{"compound": "CsLiSe", "space_group": "P4/nmm, No. 129", "method": "rev-vdW-DF2", "calculated min. direct gap [eV]": 2.343}
{"compound": "TiSi3C4", "space_group": "P3m1, No. 156", "system": "+2.4% uniaxial strain along [0001], other dimensions held", "method": "DD-RSH-CAM", "calculated min. direct gap [eV]": 2.138}
{"compound": "MgZrN2", "space_group": "R-3m, No. 166", "system": "-2% biaxial strain in the (0001) plane", "method": "GW (G₀W₀@r2SCAN)", "calculated min. direct gap [eV]": 2.784}
{"compound": "InAl3P2As2", "space_group": "Amm2, No. 38", "system": "+2.4% uniaxial strain along [100]", "method": "PBE0", "calculated min. direct gap [eV]": 2.783}
{"compound": "RbLiTl2BrCl3", "space_group": "Pm, No. 6", "method": "RS-DDH", "calculated min. direct gap [eV]": 5.511}
{"compound": "Ca3Hf2ZrO9", "space_group": "Cmmm, No. 65", "method": "HSE06", "calculated min. direct gap [eV]": 5.528}
{"compound": "LaLuNb2O8", "space_group": "Cm, No. 8", "system": "+1% biaxial strain in the (001) plane", "method": "mBEEF", "calculated min. direct gap [eV]": 3.477}
{"compound": "RbBeAs", "space_group": "P-6m2, No. 187", "method": "mTASK", "calculated min. direct gap [eV]": 3.340}
{"compound": "Cd8S6TeSe", "space_group": "Pm, No. 6", "system": "on the lattice of Hg8S6TeSe", "method": "r2SCAN0+SOC", "calculated min. direct gap [eV]": 2.730}
{"compound": "SrHfO3", "space_group": "Cmcm, No. 63", "method": "revTPSS", "calculated min. direct gap [eV]": 3.293, "experiment": "SrHfO3 (Pnma): band gap = 6.1 eV (film, spectroscopic ellipsometry)"}
{"compound": "AlBiO3", "space_group": "C2/m, No. 12", "method": "GW (G₀W₀@r2SCAN)", "calculated min. direct gap [eV]": 4.575}
{"compound": "Ba2HfS2Se2", "space_group": "I4/mmm, No. 139", "method": "PBEsol", "calculated min. direct gap [eV]": 0.487}